First-principles data

| compound | space group | case | theory | result | lab value |
|---|---|---|---|---|---|
| ferroelectric LiNbO₃ | - | (112̄0) in-plane biaxial strain of -3% | PET-OMat-S (machine-learned potential) | average volume per atom 10.6 Å³ per atom | unstrained LiNbO3 (R3c): volume = 10.55 Å³/atom (diffraction) |
| CdBr₂ (cadmium bromide) | - | two-dimensional crystal | HSE06 hybrid DFT | E_vac − E_CBM 3.37 eV | - |
| Hf2ZrTiS8 | P2/m | - | DFT-LDA | theoretical electronic band gap 0.23 eV | - |
| Au-Pd-Cu-Sn compound Au₃PdCu₄Sn₄ | Amm2 | -0.75% [100] uniaxial strain | DFT (PBE) | average DOS within approximately ±0.4 eV of the Fermi level 0.321 states/eV per atom; σ_uniaxial (tensile > 0) -0.853 GPa | - |
| Sn₃GeSi₂N₈ | Imm2 | +2.25% shear, axes [001] and [010] | HSE06@PBE | theoretical electronic band gap 2.03 eV | - |
| Mn-Fe-Ni compound MnFe₂Ni₃ | P4/mmm | (001) in-plane biaxial strain of +0.5% | rSCAN | magnetic moment per atom 1.81 μB/atom | - |
| Al₂NP | P3m1 | - | DFT (PBE) | formation energy from the elements -0.68 eV per atom | - |
| Ti-Ta-Co compound TiTaCo₆ | P4/mmm | +2.4% [100] uniaxial strain | RPBE | average DOS within approximately ±0.2 eV of the Fermi level 1.201 states/eV per atom; E_strain 4.365 meV/atom; σ_uniaxial (tensile > 0) 5.035 GPa | - |
| Ga₄AlP₅ (gallium aluminum phosphide) | I4̄m2 | - | DFT (PBEsol) | hole effective mass (harmonic mean over directions) 0.222 m₀ | - |
| ScGaO₃ (scandium gallium oxide) | P6₃/mmc | - | DFT (PBEsol) | average volume per atom 11.0 Å³ per atom | - |
| Zn3CTe | Pmmm | on the lattice of Zn3CSe | DFT-LDA | theoretical electronic band gap 0.00 eV | - |
| CdHgZnTe3 | Cc | - | Stillinger-Weber (force field) | bulk modulus K 46 GPa | - |